compound	symmetry	measured	functional	average volume per atom [Å3/atom]
NaAlGe	P4/nmm	volume = 21.46 Å³/atom (diffraction)	PET-OMat-S (machine-learned potential)	22
Na5LiC6	Imm2	-	r²SCAN	17
ZrTiW2N2	Amm2	-	PBE	13
CaSnTe2	P4/mmm	-	PET-MAD-S 1.6 (machine-learned potential)	32
GeO2	P6422	GeO2 (P42/mnm): volume = 9.21 Å³/atom (diffraction)	SevenNet-l3i5+D3(BJ) (machine-learned potential)	17
CrPtTe2	P-3m1	-	PET-OMat-S (machine-learned potential)	22
Li2Ca2SbAs	Pmm2	-	PET-OMAD-S (machine-learned potential)	23
ZnSiN2	P3m1	-	LDA	10
BaCaF2Cl2	Imma	-	PBE	22
Mg3CdZn2O6	P3m1	-	PBEsol	10
In2AlGaO6	R3	-	PBEsol	11
Al2PSb	Cm	-	PET-MAD-S 1.6 (machine-learned potential)	25
Bi4Sb2Se3Te6	Cm	-	PET-OMAD-S+D3(BJ) (machine-learned potential)	29
ordered TiGa0.5Al0.5	P4/mmm	-	PBE	16
body-centered cubic gold	-	Au (Fm-3m): volume = 16.96 Å³/atom (diffraction)	EAM (force field)	17
AlGa7C2O8	P1	-	MACE-MPA-0 (machine-learned potential)	14